Calculated properties

[SevenNet-0 (machine-learned potential)] β-brass (CuZn), -1% biaxial strain in the (111) plane: volume = 13 Å3/atom; vs expt.: unstrained CuZn (Pm-3m): volume 12.77 Å³/atom (diffraction)
[GGA-PBEsol] YGa2 (P6/mmm, #191): basal-plane resistivity scaling figure of merit (ρ0λ) = 13.26 10⁻¹⁶ Ω m², c-axis resistivity–mean free path product = 17.03 10⁻¹⁶ Ω m²
[GGA-PBE] GaAl2N3 (I4/mmm, #139), -0.75% biaxial strain in the (100) plane: CBM effective mass = 0.45 m_0
[r²SCAN+rVV10] ScGaAlN3 (P3m1, #156) (remark: doubtful: it includes the strain energy of another functional's geometry): formation enthalpy = -1.3 eV/atom
[GGA-PBE] AgIn (P3m1, #156) (remark: doubtful): electronic density of states near the Fermi level (within about 0.2 eV) = 0.327 states/eV per atom, Fermi velocity averaged over the Fermi surface = 10.64 10⁵ m/s
[MACE-MPA-0 (machine-learned potential)] TaNbP2 (P4/mmm): lowest Γ-point phonon frequency excluding acoustic modes (imaginary reported as negative) = -109.1 1/cm
[GGA-PBEsol] rock-salt ScAs (Fm-3m), -2% biaxial strain in the (001) plane: volume = 19 Å3/atom; vs expt.: unstrained ScAs (Fm-3m): volume 20.39 Å³/atom (diffraction)
[GGA-PBE] TiMoCu2 (P-6m2, #187) (remark: doubtful): Fermi velocity averaged over the Fermi surface = 2.874 10⁵ m/s
[GGA-PBEsol] bcc Mo, +1.6% biaxial strain in the (001) plane, other dimensions held: e-ph resistivity at 300 K (I ∥ ab) = 6.093 μΩ-cm, 300 K lattice-scattering resistivity along c = 6.000 μΩ-cm, electron-phonon coupling constant λ = 0.451, mean free path of electrons at 300 K = 11.68 nm; vs expt.: Mo (bcc, Im-3m): electron–phonon coupling constant 0.41 (by McMillan's formula, Coulomb pseudopotential taken as 0.13); unstrained Mo (Im-3m): resistivity 5.2 μΩ cm (bulk); unstrained Mo (bcc, Im-3m): resistivity 5.4 μΩ cm (293 K)
[PET-OMat-S (machine-learned potential)] TiRuRhAl (P4mm, #99): volume = 14 Å3/atom
[r²SCAN] TiMo (Pm-3m, #221): electronic density of states near the Fermi level (within about 0.2 eV) = 1.724 states/eV per atom, Fermi velocity averaged over the Fermi surface = 4.232 10⁵ m/s, orientationally averaged unscreened plasma frequency = 8.537 eV, directionally averaged resistivity–mean free path product = 3.676 10⁻¹⁶ Ω m²
[GGA-PBEsol] B2PN (P-4m2): volume = 9 Å3/atom